[r2SCAN+rVV10] Zn2SiS4 [I-4]: volume per atom = 19.7 Å³/atom
[HSE06] BaInGeH [P3m1]: volume per atom = 23.8 Å³/atom
[r2SCAN+U] CoIBr [I2₁2₁2₁]: volume per atom = 35.2 Å³/atom
[PBE] InBr [Pnma]: volume per atom = 34.2 Å³/atom; vs experimental value: InBr (Cmcm): volume = 32.67 Å³/atom (diffraction)